Computed values

- antimony(III) selenide in C2/m, temperature: 600, bands: hse06, carriers: electrons, doping: 19: strained cells' levels (r2SCAN, without spin-orbit coupling) electron DP constant 1.5 eV
- TaTiMgN3 in C2/m: r²SCAN modulus of rigidity 180 GPa, tensile modulus 438 GPa
- As2TeS2 in P21/c: HISS calculated bandgap energy Eg from HISS 2.28 eV, offset of the lowest direct gap above the band gap calculated with HISS 0.09 eV
- B2 GaCo in Pm-3m: r2SCAN, for the best-conducting or the mean polarisation (remark: above a zero of ε1 at 1.49 eV that is too damped to count) lowest plasmon energy (best-conducting or mean polarization) 18.56 eV
- AlCsTe2 in I-42d: r2SCAN+rVV10 compression modulus 23 GPa
- Ge2Te3 in R-3m, (01-18) surface: r2SCAN+rVV10 surface energy per unit area 0.33 J m⁻²
- ZrHf3B4 in Pm: r²SCAN average volume per atom 13.1 A^3/atom
- Ga4ZnAs4S in R3m: r²SCAN volumetric mass density 5.06 g/cm³, formation energy with respect to competing phases 22 meV atom⁻¹, atomisation energy per atom 3.26 eV/atom
- Bi2TeSe2 in R3m: HSE calculated band gap 1.02 eV; vs experimental value: Bi2TeSe2 (alloy, R-3m): band gap 0.25 eV (ARPES at 10-80 K)
- HfCuTlS3 in Cmcm, temperature: 300: r²SCAN κL along the highest-κ direction at 300 K (r2SCAN, BTE) 2.18 W/(m K), average LTC at 300 K excluding isotope scattering, from r2SCAN Boltzmann transport calculations 1.51 W/(m K), four-phonon contribution to the total scattering rate of heat-carrying phonons at 300 K (BTE, r2SCAN) 24.0 %, phonon mean-free-path at a normalised accumulated thermal conductivity of 0.5 at 300 K (Peierls–Boltzmann equation, r²SCAN) 5.9 nm, phononic thermal conductivity κph parallel to the crystallographic a axis at 300 K from the BTE at the r2SCAN level 2.18 W/(m K), lattice thermal cond. κ_latt ∥ b (T = 300 K, r2SCAN, Boltzmann eq.) 0.37 W/(m K)
- V7O12 in R-3: r²SCAN net spin moment 0.58 Bohr magnetons per atom
- TaLi6Te3SeI3 in R3: r²SCAN formation energy from the elements -1.08 eV/atom